Simulation summary

compound & space group & system & lab value & functional & remark & result \\
\hline
trigonal Ba$_{2}$EuSi$_{6}$ & P-3m1 & - & - & GGA-PBEsol & - & formation energy per atom -0.5 eV/atom \\
orthorhombic FeCo$_{5}$Pt$_{6}$ & Cmmm & - & - & EAM (force field) & - & volume 13 Å³/atom \\
hexagonal MoN (molybdenum mononitride) & P6$_{3}$/mmc & +2% equibiaxial strain in (0001) & unstrained MoN (P63mc): volume 10.01 Å³/atom (diffraction) & GGA-PBEsol & - & volume 10 Å³/atom \\
hexagonal LiFeGeO$_{4}$ & P6$_{2}$22 & - & - & PBE+U & - & maximum atom-resolved spin moment 4.260 μB \\
GaSe (gallium selenide) & - & two-dimensional structure, uniaxial strain ε$_{xx}$ = +0.8%, x ∥ shortest lattice vector & - & PET-MAD-S 1.6+D3(BJ) (machine-learned potential) & without LO-TO splitting & highest optical phonon frequency at Γ 301 cm^-1 \\
rhombohedral PbCdSeTe & R3m & - & - & vdW-DF & - & formation energy per atom -0.5 eV/atom \\
Be2AlN2Cl & P-6m2 & - & - & SevenNet-l3i5+D3(BJ) (machine-learned potential) & - & formation energy per atom -1.0 eV/atom \\
ZrGa2-type TiAl$_{2}$ & - & - & - & LDA & - & average DOS within approximately ±0.2 eV of the Fermi level 0.434 states/eV per atom \\
tetragonal zirconia & - & ε = +3% along [110], all other strain components zero & - & GLLB-SC & doubtful & directionally averaged hole effective mass (harmonic mean) 1.831 mₑ \\
TiSiO4 & I-4 & - & - & optB88-vdW & doubtful: it relaxed to a cell whose proportions differ from the given one's by over 8% & directionally averaged hole effective mass (harmonic mean) 3.211 mₑ; Voigt–Reuss–Hill shear modulus 9.89 GPa; Hill Young's modulus E$_{H}$ 23.59 GPa; elastic stiffness constant C$_{11}$ 34.22 GPa; elastic stiffness constant C$_{12}$ -13.28 GPa \\
α-Ti & P63/mmc & - & - & GGA-PBEsol & - & average DOS within approximately ±0.2 eV of the Fermi level 1.065 states/eV per atom; average v$_{F}$ 2.760 10⁵ m/s \\
Bi3As5 & R3m & - & - & GGA-PBEsol & doubtful: differences from other cells or methods may come from unequal k-meshes, smearings or other settings & bulk modulus 49 GPa \\